Simulation summary

Calculations on Ag2GeS2Te (space group Cmc2_1, orthorhombic) (+3% shear, axes [010] and [001]) with DFT-PBEsol (remark: without LO-TO splitting) yield a top zone-centre optical mode of 384 cm⁻¹.

Calculations on Zn2GeTe4 (space group I-42m, tetragonal) (-0.75% [100] uniaxial strain) with DFT-PBEsol yield a strain energy of 0.168 meV/atom and an applied uniaxial stress (σ > 0 for tension) of -0.241 GPa.

Calculations on the Ir-Sn compound IrSn2 (space group P4_2/mnm, tetragonal) with DFT (r2SCAN) yield a V/N of 24.8 Å³/atom. When IrSn2 (Fm-3m) is measured, the volume is 21.22 Å³/atom (diffraction).

With DFT (r2SCAN), we obtain for Ga2AlN2As (space group P3m1, trigonal) (at 2 gigapascals) (remark: without LO-TO splitting) a top zone-centre optical mode of 720 cm⁻¹.